Simulation summary

Task: estimate the SevenNet-l3i5 (machine-learned potential) result for NaYPd$_{10}$ (No. 191) (-1.6% [0001] uniaxial strain).
Answer: strain energy 2.684 meV/atom and uniaxial stress (tension positive) -2.906 GPa

Q: What does MACE-MPA-0 (machine-learned potential) give for Ca4SbAs (I4mm)?
A: The heat of formation is -0.9 eV per atom.

Task: estimate the GGA-PBE result for rutile-type IrO$_{2}$ (biaxially strained by -4.5% in the (001) plane).
Answer: lattice strain Δd/d$_{0}$ of the (001) planes 2.785 %

Q: What does r²SCAN give for KScSn$_{2}$O$_{6}$ (No. 123)?
A: The hole conductivity effective mass (directional harmonic mean) is 1.456 m_0.

Q: What does GGA-PBEsol give for W$_{3}$Nb$_{2}$ (No. 139)?
A: The lowest q = 0 optical phonon frequency ν$_{opt}$ (minus sign if imaginary) is 106.0 1/cm.

Q: What does r2SCAN+D3(BJ)-ATM give for Y2Ga2AlInN6 (P1) (P1 order with 43% unlike pairs)?
A: The V/N is 14 A^3/atom.

Q: What does GGA-PBEsol give for Si$_{7}$Ge$_{3}$Sn$_{4}$ (No. 160) (external pressure of 3 GPa)?
A: The electronic density of states near the Fermi level (within about 0.4 eV) is 0.139 states/eV per atom.

Q: What does SevenNet-0 (machine-learned potential) give for SnTi$_{3}$Se$_{8}$ (No. 81)?
A: The heat of formation is -0.8 eV per atom.

Task: estimate the r²SCAN result for CuAlC$_{2}$O$_{6}$ (No. 148) (biaxially strained by +1.5% in the (0001) plane).
Answer: strain energy 3.807 meV/atom and mean in-plane stress σ$_{∥}$ (positive = tensile) 4.424 GPa

Task: estimate the PW91 result for LaLuO$_{3}$ (No. 11).
Answer: m$_{e}$* 1.40 m_0

Task: estimate the GGA-PBEsol result for a two-dimensional structure of FeBr$_{2}$.
Answer: electronic density of states near the Fermi level (within about 0.2 eV) 0.984 states/eV per atom, spin polarization P close to the Fermi level -100 % and maximum local spin moment 3.496 Bohr magnetons

Task: estimate the GGA-PBEsol result for wurtzite HgTe (No. 186) (biaxially strained by +0.75% in the (11$\bar{2}$0) plane).
Answer: V/N 36 A^3/atom
In the lab, unstrained HgTe (F-43m) shows a volume of 34.01 Å³/atom (diffraction).